Computed values

Calculations on C5TaWZr3 (#8) with r2SCAN+SOC yield a density of electronic states g(E) within roughly 0.4 eV on either side of the Fermi level of 0.252 states/eV per atom.

Calculations on CoFeGaNb (#216) with GAM yield a density of electronic states g(E) within roughly 0.4 eV on either side of the Fermi level of 0.706 states/eV per atom, a spin polarisation in the vicinity of the Fermi level of 36.81 % and a largest on-site spin moment of 0.680 μB.

Calculations on a neutral missing chromium atom in CrI3 (#162) (supercell of 24 atoms) with rVV10 yield a cell spin magnetic moment of 12 μB and a largest on-site spin moment of 2.960 μB.

With Hartree-Fock, we obtain for nitrogen-site selenium (site 2 of 3) in C2N4SrZn (#11) (substitution level 1/16) a cell spin magnetic moment of 1 μB and a largest on-site spin moment of 0.350 μB.

Calculations on the (11-20) surface plane of CuLaRhZn (#160) (slab thickness = 4.3 Å) with hybrid DFT (HSE06) (remark: doubtful: it includes the strain energy of another functional's geometry) yield a surface energy γ of 1.13 J m⁻².

Calculations on a sheet of Hf3PtS8 (P2/m) (1 layer) with rVV10 yield a CBM effective mass of 0.58 m₀.

With DFT (r2SCAN), we obtain for monoclinic O3Y2 (#12) a formation energy per atom of -3.85 eV atom⁻¹. Experiment gives O3Y2 (Ia-3) a formation enthalpy of -1906 kJ/mol, or -3.951 eV/atom (298 K).

Calculations on N9W8Zn (#9) (pair arrangement: intermediate) with DFT (r2SCAN) yield a minimum distance between the two zinc atoms of 4.051 Å.

Calculations on Co5Ir3RhTi3 (#10) with DFT (r2SCAN) yield an isotropic shear modulus μ (Hill approximation) of 139.9 GPa, a polycrystalline Young's modulus (Hill) of 356.6 GPa, an alloy formation enthalpy from the P2/m parent compounds Ti3RhCo8 and Ti3RhIr8 of 47.47 meV atom⁻¹, a Poisson's ratio (Voigt–Reuss–Hill average) of 0.275, a vL (polycrystal) of 6.049 km s⁻¹ and a transverse elastic wave velocity in the polycrystal of 3.371 km s⁻¹.

Calculations on Li substituting for Zn in Ni3ZnC (Pm-3m) (1 in 8) with DFT (r2SCAN) yield a lattice parameter a of 3.737 Å, an average nearest-neighbor distance at the 12-coordinate dopant site of 2.817 Å and a relative change in mean atomic volume of 0.391 %.

Calculations on BaSr8Ca4 (I4/m) with SOGGA yield a density of electronic states g(E) within roughly 0.4 eV on either side of the Fermi level of 1.391 states/eV per atom.

Calculations on an atomically thin sheet of NbReS4 (#2) (2-layer-thick film) with HSEsol (remark: doubtful) yield a calculated energy gap of 0.29 eV. When NbReS4 (alloy, P-6m2) is measured, the optical gap is 1.03 eV (1 layer, FTIR absorption onset).